DFT results

[DFT (r2SCAN)] Ba2CaAl (Imm2, no. 44): resistivity–mean free path product along the worst axis = 80.7 ×10⁻¹⁶ Ω m², degree of transport spin polarisation = 0.0 %
[DFT (r2SCAN)] Sc3ZrO6 (P21/m, no. 11): unscreened intraband plasma energy = 1.95 eV, unscreened plasma energy (minimum over polarisation directions) = 0.53 eV, lowest plasmon excitation energy = 12.96 eV, onset of interband transitions = 0.75 eV, solar absorptivity of the opaque material = 76 %, T_lum (film thickness 10 nm) = 74 %
[DFT (r2SCAN)] CoNi8 (I4/mmm, no. 139): magnetic moment at the Co site = 2.08 Bohr magnetons
[DFT (r2SCAN)] AcAs2O6Cl (C2/c, no. 15): theoretical energy band gap = 3.78 eV
[r2SCAN shifted to the HSE06 gap] K3Cr(O2)4 (I-42m): long-wavelength limit of the optical refractive index n_∞ = 1.77, ε_∞ = 3.12, refractive index at 589 nm = 1.81, Δn (long-wavelength limit) = 0.036, birefringence at 589 nm = 0.032, Abbe coefficient = 25 [experimental value: refractive index 1.774 (powder, at 589 nm, in the basal plane, grain immersion in white light)]
[DFT (r2SCAN)] ZrTaGe2Sb2 (P4mm, no. 99): formation energy = -0.43 eV/atom
[r2SCAN+rVV10] TlSbSe2 (P21/m, no. 11): hole eff. mass (18° from a) = 0.20 mₑ, m*_h,b = 0.37 mₑ, m_h at 18° to the (001) plane normal = 1.2 mₑ
[DFT (r2SCAN)] Ba2Pt3InSn4 (P-4m2, no. 115), 119Sn Mössbauer spectrum: ⟨δ⟩ relative to CaSnO3 or SnO2 = 1.86 mm/s
[DFT (r2SCAN)] Au7Zn2Al2 (Imm2, no. 44): volume = 16.6 Å³/atom
[r2SCAN+U+rVV10] MnVBr4 (P2/m, no. 10): m_e* = 6.20 mₑ
[DFT (r2SCAN)] CaCu3Al5 (Cmcm, no. 63): DOS at the Fermi level = 0.30 per eV per atom
[r2SCAN+rVV10 shifted to the HSE06 gap] C16H17BrO4 (P21, no. 4): photon energy hν at the 1 per micron onset of direct absorption = 4.41 eV, theoretical absorption onset energy minus bandgap = 0.00 eV, photon energy hν at the 10 per micron onset of direct absorption = 4.41 eV, α at 589 nm (direct transitions only) = 0.00 per μm, limiting efficiency of a 0.5-micrometre-thick solar cell based on the direct absorption spectrum = 0.0 %
[r2SCAN+rVV10] AlH4 (P-31m): formation energy relative to the convex hull = 47 meV atom⁻¹, cohesive energy per atom = 2.63 eV/atom, volumetric mass density = 0.87 g/cm³
[DFT (r2SCAN)] KGdTe2O8 (Cmcm, no. 63): effective electron mass in the a direction = 0.43 mₑ, electron effective mass along c = 0.61 mₑ, effective electron mass in the b direction = 0.66 mₑ
[DFT (r2SCAN)] LaCu2Ga5 (Immm, no. 71): absorption cross section per unit volume of a small sphere in water from 400 to 700 nm = 11 μm²/μm³, absorption cross section per unit volume of a small sphere in water from 700 to 1350 nm = 3.4 μm²/μm³
[r2SCAN+rVV10] PbIn2Br2Cl2 (C2/m, no. 12): volume = 32.8 Å³/atom
[DFT (r2SCAN)] Y3Ni4Ga4 (I-43m, no. 217): volume = 17.5 Å³/atom
[r2SCAN+rVV10] Ag2ZnI4 (Pmn21, no. 31): energy offset between the first and second valence bands = 0.00 eV
[DFT (r2SCAN)] La2Cu2Si3 (Cmcm, no. 63): reflectivity at 450 nm = 50 %, reflectivity at 550 nm = 52 %, reflectivity at 633 nm = 52 %, reflectivity at 650 nm = 52 %
[r2SCAN+rVV10] AuSn3As (C2/m, no. 12): unscreened intraband plasma energy = 3.96 eV, unscreened plasma energy (minimum over polarisation directions) = 2.70 eV, lowest plasmon excitation energy = 13.01 eV, Q_LSP (−ε′/ε″) at 633 nm = 0.04, solar absorptivity of the opaque material = 42 %, T_lum (film thickness 10 nm) = 22 %
[DFT (r2SCAN)] K5LiGe2O7 (P21/c): effective hole mass along the crystallographic c axis = 12 mₑ, m*_h,b = 27 mₑ, hole effective mass along a* = 38 mₑ
[DFT (r2SCAN)] Au2ZnGa (P4/mmm, no. 123): real permittivity ε′ at 633 nm = -23, imaginary dielectric function ε_2(633 nm) = 18
[DFT (r2SCAN)] CaAgGe2O6 (C2/c, no. 15): Weiss temperature θ_W = 1.3 K
[hybrid DFT (HSE06)] K2HfWO6 (Fm-3m, no. 225): theoretical energy band gap = 3.43 eV
[DFT (r2SCAN)] LaCo2PN (Cmcm, no. 63): electric field gradient V_zz at La = 10.9 ×10²¹ V/m², η_Q(La) = 0.97, magnitude of the La quadrupole coupling constant = 54.1 MHz, highest NQR transition frequency for La = 10.4 MHz, electric field gradient V_zz at Co = 3.53 ×10²¹ V/m², η_Q(Co) = 0.47
[DFT (r2SCAN)] La2Rh4AuAs3 (P-4m2): unscreened intraband plasma energy = 3.23 eV, unscreened plasma energy (minimum over polarisation directions) = 2.69 eV, lowest plasmon excitation energy = 13.81 eV, solar absorptivity of the opaque material = 47 %, T_lum (film thickness 10 nm) = 27 %, spectral width of the hyperbolic regime = 0.00 eV
[DFT (r2SCAN)] MnPdZnGa (F-43m, no. 216): colour parameter L* = 70, CIELAB red-green coordinate a* = 11, CIELAB b* = 5, C*_ab = 12
[r2SCAN+rVV10] PbGa2UCl8 (P2/m, no. 10): formation energy relative to the convex hull = 140 meV atom⁻¹, cohesive energy per atom = 3.62 eV/atom, volumetric mass density = 3.93 g/cm³, spin-orbit-corrected formation energy per atom = -1.456 eV/atom
[DFT (r2SCAN)] HfNb15 (Pm-3m, no. 221): DOS at the Fermi level = 1.46 per eV per atom
[r2SCAN+U+rVV10] RbIn2TiI6 (P1, no. 1): effective electron mass at 16° to the a direction = 5.8 mₑ, m_e* at 11° from [01−1] = 7.9 mₑ, m_e* at 13° from [111] = 17 mₑ
[r2SCAN+U] MgV6O14(OH)2·2H2O (P1): net magnetization = 0.00 μB/atom
[r2SCAN+rVV10] C2H5NO (R3c, no. 161): n(N 2p) per atom summed over filled states = 4.1, occupied N 2p band centre relative to the VBM = -4.60 eV